DFT results

We ran PBEsol on KNa₂Sb (Fm-3m) ((001)-plane biaxial strain: +0.8%) and found that its lowest zone-center optical phonon frequency (negative if imaginary) is 87.95 cm-1, its Tr(κ_L)/3 at 300 K is 1.103 W/m-K, its lattice thermal conductivity κ_⊥ (normal to c) at 300 K is 1.085 W/m-K, its lattice thermal conductivity in the c direction at 300 K is 1.138 W/m-K and its directionally averaged lattice thermal conductivity at 300 K without isotope scattering is 1.104 W/m-K.

When aluminum nitride (R3m) is calculated with PBEsol, the lowest zone-center optical phonon frequency (negative if imaginary) is 136.2 cm-1, the Tr(κ_L)/3 at 300 K is 203.4 W/m-K, the lattice thermal conductivity κ_⊥ (normal to c) at 300 K is 225.9 W/m-K, the lattice thermal conductivity in the c direction at 300 K is 158.5 W/m-K and the directionally averaged lattice thermal conductivity at 300 K without isotope scattering is 203.7 W/m-K. Experiment gives AlN (2H, P63mc) a thermal conductivity of 2.85 W/(cm K). Experiment gives AlN (P63mc) a thermal conductivity of 170 W/(m K) (manufacturer's data) and a thermal conductivity of 316 W/(m K) (single crystal, 295 K).

We ran HSE06 on Mg₃S₃TeZn (R3m) (keeping the Cd₃ZnS₃Te lattice) and found that its lowest zone-center optical phonon frequency (negative if imaginary) is 85.02 cm-1.

When AgCoInPd (Pmmm) ([001]–[010] shear strain: +1.5%) is calculated with CHGNet 0.3.0 (machine-learned potential) (remark: doubtful: it relaxed to a cell whose proportions differ from the given one's by over 8%), the lowest zone-center optical phonon frequency (negative if imaginary) is 101.5 cm-1.

When CN (Pnnm) ((010)-plane biaxial strain: -4.5%) is calculated with PET-OMat-S (machine-learned potential), the lowest zone-center optical phonon frequency (negative if imaginary) is 335.1 cm-1.

When AuBaPSr (F-43m) is calculated with LDA, the lowest zone-center optical phonon frequency (negative if imaginary) is 72.33 cm-1.

We ran HSE06 on Cd₄S₆SeZn₃ (R3m) ((0001)-plane biaxial strain: -0.5%) and found that its lowest zone-center optical phonon frequency (negative if imaginary) is 25.58 cm-1.

When orthorhombic nickel monosilicide (Pnma) is calculated with HSE03, the lowest zone-center optical phonon frequency (negative if imaginary) is 158.0 cm-1.

When GeSi₂Sn (Cc) (+2% uniaxial strain parallel to [001]) is calculated with HSEsol, the lowest zone-center optical phonon frequency (negative if imaginary) is 80.10 cm-1.

We ran r²SCAN on A15 GeV₃ (Pm-3n) (uniaxially strained by -1.5% along [001], zero transverse strain) and found that its lowest zone-center optical phonon frequency (negative if imaginary) is 116.4 cm-1.

We ran r2SCAN+D3(BJ) on BiTaO4 (Cm) and found that its lowest zone-center optical phonon frequency (negative if imaginary) is 90.11 cm-1, its mean high-frequency relative permittivity is 4.813 and its polarization-averaged long-wavelength refractive index is 2.194.

We ran r2SCAN+D3(BJ) on PSYZn (R-3m) and found that its lowest zone-center optical phonon frequency (negative if imaginary) is 44.28 cm-1.

We ran r2SCAN+D3(BJ) on Ge4S5Se3 (Pm) and found that its lowest zone-center optical phonon frequency (negative if imaginary) is 26.70 cm-1.

When Cs₂F₆LiMo (Fm-3m) is calculated with CHGNet 0.3.0 (machine-learned potential), the lowest zone-center optical phonon frequency (negative if imaginary) is 61.81 cm-1.

We ran PBEsol on CaLa₂O₆Zr (R3) and found that its lowest zone-center optical phonon frequency (negative if imaginary) is 117.0 cm-1, its mean high-frequency relative permittivity is 4.570, its polarization-averaged long-wavelength refractive index is 2.138 and its extraordinary minus ordinary refractive index is -0.061.

We ran PET-MAD-S 1.6 (machine-learned potential) on Cd₃HgTe₄ (Pmm2) and found that its lowest zone-center optical phonon frequency (negative if imaginary) is 13.44 cm-1.

When CrB-type scandium monosilicide (Cmcm) (-3% uniaxial strain parallel to [010]) is calculated with HSE06, the lowest zone-center optical phonon frequency (negative if imaginary) is 201.0 cm-1.

When Ba₂H₂I₂OS (Cm) is calculated with vdW-DF2, the lowest zone-center optical phonon frequency (negative if imaginary) is 42.87 cm-1.

We ran Stillinger-Weber (force field) on hexagonal cadmium telluride (at 4 GPa) and found that its lowest zone-center optical phonon frequency (negative if imaginary) is 48.38 cm-1.

When Fe₂GaTa (Fm-3m) is calculated with r²SCAN, the lowest zone-center optical phonon frequency (negative if imaginary) is 198.8 cm-1.

When ZnSnF6 (P312) is calculated with PBEsol, the lowest zone-center optical phonon frequency (negative if imaginary) is 115.5 cm-1, the mean high-frequency relative permittivity is 2.492, the polarization-averaged long-wavelength refractive index is 1.579 and the extraordinary minus ordinary refractive index is 0.023.

We ran PBEsol on SrPtGe3 (I4mm) (+1.2% uniaxial strain along [001]) and found that its lowest zone-center optical phonon frequency (negative if imaginary) is 90.00 cm-1.

When gallium(II) sulfide (R-3m) ([11-20]–[0001] shear strain: +0.75%) is calculated with r2SCAN+D3(BJ), the lowest zone-center optical phonon frequency (negative if imaginary) is 75.74 cm-1.

We ran PBEsol on Ag₂CuSiTe₄ (I-42m) (+1% uniaxial strain parallel to [001]) and found that its lowest zone-center optical phonon frequency (negative if imaginary) is 46.87 cm-1.